Calculated properties

PET-OMAD-S (machine-learned potential) gives MgSnN2 (magnesium tin nitride) in R3m, No. 160 (7.5 GPa) (remark: without LO-TO splitting) a top zone-centre optical mode of 694 1/cm.
In experiments on Te (P3121), the highest zone-centre phonon is 141.1 cm⁻¹ (hexagonal (trigonal) tellurium, Raman). PBEsol predicts that tellurium-I (remark: without LO-TO splitting) has a top zone-centre optical mode of 126 1/cm.
LDA gives YInF6 in P4/mmm (remark: without LO-TO splitting) a top zone-centre optical mode of 589 1/cm.
MACE-MPA-0 (machine-learned potential) predicts that Sc2TiN2O2 in P-6m2 (remark: without LO-TO splitting) has a top zone-centre optical mode of 754 1/cm.
PET-MAD-S 1.6 (machine-learned potential) gives Bi1 Cl9 Na3 Sb1 in P3m1, No. 156 (remark: without LO-TO splitting) a top zone-centre optical mode of 311 1/cm.
MACE-MPA-0 (machine-learned potential) gives Mo1 Nb1 in R-3m, No. 166 (remark: without LO-TO splitting) a top zone-centre optical mode of 239 1/cm.
r2SCAN gives Hg1 Mg1 S2 in R3m, No. 160 (+1.5% biaxial strain parallel to (0001)) (remark: without LO-TO splitting) a top zone-centre optical mode of 328 1/cm.
MACE-MPA-0 (machine-learned potential) gives Nb1 O6 Pb2 Ru1 in I4/m, No. 87 (remark: without LO-TO splitting) a top zone-centre optical mode of 665 1/cm.